Crystal & Space group & Case & Theory & Remark & Result & expt. \\
\hline
YScInGaN$_4$ & P2/m, monoclinic & - & DFT (PBEsol) & doubtful & harmonic mean of the directional hole effective masses 0.658 m0 & - \\
TaWS3Te & P3m1 & neutral W-on-S antisite (site 2 of 3), 24-atom cell, from the pure elements & PET-OMat-S (machine-learned potential) & doubtful: it includes the strain energy of another functional's geometry & defect formation energy 4.33 eV & - \\
Al$_7$P$_2$As$_5$ & R3m, rhombohedral & - & r2SCAN meta-GGA & - & lattice parameter a 3.973 Å; c lattice constant 68.20 Å & - \\
HfTiGeSi$_3$ (100) surface & C2, monoclinic & 4.3 Å film & SevenNet-l3i5 (machine-learned potential) & - & specific surface energy 1.48 J/m2 & - \\
orthorhombic LiInSe$_2$ (010) surface & - & 17.1 Å film & r²SCAN+rVV10 & - & EA 4.06 eV & - \\
monoclinic GeAs & C2/m, monoclinic & isolated sheet, 2 layers & DFT-LDA & - & harmonic mean of the directional hole effective masses 0.606 m0 & - \\
Heusler MnAu$_2$Al (110) surface & - & 9.0 Å film & RPBE & - & theoretical E$_{gap}$ 0.00 eV & - \\
W$_2$MoS$_3$Se$_3$ & Cm, monoclinic & - & PBE+D3(BJ) & - & formation energy per atom -0.78 eV/atom & - \\
galena (PbS) & Fm-3m, cubic & - & HSE06@PBE & - & theoretical largest energy gap near the Fermi level 0.817 eV; theoretical energy of the lowest unoccupied state relative to the highest occupied state 0.817 eV & band gap 0.41 eV (cubic, 298 K) \\
SrCo2As2 & I4/mmm & (101) surface, 3.7 Å film & r2SCAN meta-GGA & - & magnetization M 0.54 Bohr magnetons per atom & - \\
ZrSiC2 & Pmc21 & neutral C-on-Si antisite, 32-atom cell, from the pure elements & PET-OMat-S (machine-learned potential) & - & defect formation energy 2.85 eV & - \\
WMo & - & (001) film, about 13 Å thick ({110} on the underlying cubic axes), with Re for the outermost Mo & WC & doubtful: the average over energy may be far from the value at the Fermi level itself, and can even change the other way & average DOS within approximately ±0.2 eV of the Fermi level 0.713 states/eV per atom & - \\
MoFe$_2$B$_4$ & Immm, orthorhombic & - & DFT-LDA & - & average DOS within approximately ±0.2 eV of the Fermi level 0.543 states/eV per atom; spin polarization near the Fermi level -64.80 %; highest spin magnetic moment among all atomic sites 0.776 Bohr magnetons & - \\
MgCdSnGeO$_6$ & R3, rhombohedral & - & PBE+D3(BJ) & - & formation energy per atom -1.82 eV/atom & - \\
KBiS$_2$ (11-20) surface & R-3m, rhombohedral & 4.2 Å film & HSE06@PBE & - & theoretical E$_{gap}$ 3.09 eV & KBiS2 (R-3m): optical gap 1.55 eV (at room temperature, by diffuse reflectance, on a powder) \\
scheelite SrWO$_4$ (001) surface & I4$_1$/a, tetragonal & 5.9 Å film & HSE06@PBE & - & ionization potential 8.25 eV & - \\
SrAuSi$_3$ & I4mm, tetragonal & neutral vacancy on the silicon sublattice (VSi) (5-fold site), 25-atom cell, from the pure elements & DFT (PBE) & doubtful & defect formation energy 1.28 eV & - \\
wurtzite ZnTe (10-10) surface & P6$_3$mc, hexagonal & 14.8 Å film & rev-vdW-DF2 & - & ionization potential 5.25 eV & ZnTe (phase not stated): ionisation energy 5.76 eV (photothreshold) \\
Ga$_5$As$_4$Sb & Cm, monoclinic & germanium replacing arsenic (GeAs) (site 2 of 4), 1 in 12 & DFT-LDA & doubtful & substitutional energy 0.80 eV & - \\
TiHf$_2$C$_2$N & I4mm, tetragonal & neutral vacancy on the carbon sublattice (VC) (next to 5 Hf and 1 Ti), 30-atom cell, from the pure elements & r2SCAN meta-GGA & - & defect formation energy 1.72 eV & - \\
Na$_2$TaNbO$_6$ & R3, rhombohedral & - & vdW-DF-cx & - & m$_e$* 0.70 m0 & - \\
ThNi2Ge2 & I4/mmm & Pb substituting for Ge, under +0.75% of biaxial strain in the (001) plane (on the ordered crystal's own axes), 1 in 10 & rev-vdW-DF2 & doubtful: it includes the strain energy of another functional's geometry & substitutional energy 1.56 eV & - \\
TiCd & P4/nmm, tetragonal & - & DFT (PBE) & - & average DOS within approximately ±0.4 eV of the Fermi level 0.653 states/eV per atom & - \\
RbKCl$_2$ (11-20) surface & R-3m, rhombohedral & 11.3 Å film & rSCAN & - & ionization potential 6.05 eV & - \\